With DFT (r2SCAN), we obtain for Cr replacing Zr (Cr_Zr) in reidite (ZrSiO4) (1 of 8 replaced) a lattice parameter a of 4.718 Å, a lattice parameter c of 10.52 Å, an average distance from the dopant site to its 8 nearest neighbors of 2.164 Å and an atomic volume change ΔΩ/Ω_0 of -1.025 %.

With DFT (r2SCAN), we obtain for Sb replacing Nb (Sb_Nb) in cubic perovskite BaNbO3 in Pm-3m (1 of 8 replaced) a lattice parameter a of 4.141 Å, an average distance from the dopant site to its 6 nearest neighbors of 2.196 Å and an atomic volume change ΔΩ/Ω_0 of 3.060 %.

With DFT (r2SCAN), we obtain for Zr replacing Y (Zr_Y) (18-fold site) in Y2Pd5Cu5 in Pmmm (1 of 4 replaced) a lattice parameter a of 4.328 Å, a cell parameter along the b axis of 4.962 Å, a lattice parameter c of 8.851 Å, an average distance from the dopant site to its 18 nearest neighbors of 3.194 Å and an atomic volume change ΔΩ/Ω_0 of -1.268 %.

Calculations on Ni replacing C (Ni_C) in SiC2N4 in Pn-3m (1 of 16 replaced) with hybrid DFT (HSE06) yield a lattice parameter a of 6.654 Å, an average distance from the dopant site to its 2 nearest neighbors of 1.605 Å and an atomic volume change ΔΩ/Ω_0 of 0.771 %.

Calculations on V substituting for Nb in TaNbC in P3m1 (25% V) with DFT (r2SCAN) yield a lattice parameter a of 3.096 Å, a lattice parameter c of 4.919 Å, an average distance from the dopant site to its 3 nearest neighbors of 2.095 Å and an atomic volume change ΔΩ/Ω_0 of -2.638 %.

With DFT (r2SCAN), we obtain for MgAl2GeN4 in Pm a lattice parameter a of 5.070 Å, a cell parameter along the b axis of 3.131 Å and a lattice parameter c of 5.572 Å.

With DFT (r2SCAN), we obtain for Co substituting for Cu in Ta4CuGa in I422 (1 in 4) a lattice parameter a of 6.250 Å, a lattice parameter c of 4.999 Å, an average distance from the dopant site to its 10 nearest neighbors of 2.603 Å and an atomic volume change ΔΩ/Ω_0 of -0.360 %.

With hybrid DFT (HSE06), we obtain for InAlO3 in Pnma a lattice parameter a of 5.229 Å, a cell parameter along the b axis of 7.388 Å, a lattice parameter c of 5.042 Å, a ρ_calc of 6.473 g/cm³, a mean NN distance of 1.954 Å and a minimum atomic pair distance r_min of 1.903 Å.

Calculations on PbSn2S2Se in Cmc2_1 with DFT (PBEsol) yield a lattice parameter a of 17.57 Å, a cell parameter along the b axis of 5.972 Å, a lattice parameter c of 5.944 Å, a ρ_calc of 6.258 g/cm³, a mean NN distance of 2.776 Å and a minimum atomic pair distance r_min of 2.700 Å.

With DFT (r2SCAN), we obtain for Pt3Ga in I4/mcm a lattice parameter a of 5.497 Å, a lattice parameter c of 7.928 Å, a ρ_calc of 18.16 g/cm³, a mean NN distance of 2.600 Å and a minimum atomic pair distance r_min of 2.550 Å. When Pt3Ga (I4/mcm) is measured, a = 5.492, c = 7.81 Å (γ1', SiU3 type).

Calculations on Hg replacing In (Hg_In) in Ba2InReO6 in Fm-3m (1 of 4 replaced) with DFT (PBEsol) yield a lattice parameter a of 8.251 Å, an average distance from the dopant site to its 6 nearest neighbors of 2.290 Å and an atomic volume change ΔΩ/Ω_0 of 1.728 %.

Calculations on tialite (Al2TiO5) with DFT (r2SCAN) yield a lattice parameter a of 3.592 Å, a cell parameter along the b axis of 9.347 Å and a lattice parameter c of 9.671 Å. Measurements on it find a = 3.593, b = 9.431, c = 9.637 Å (orthorhombic pseudobrookite type, powder, 300 K, Cmcm setting, time-of-flight neutron diffraction, on the paper's own axes).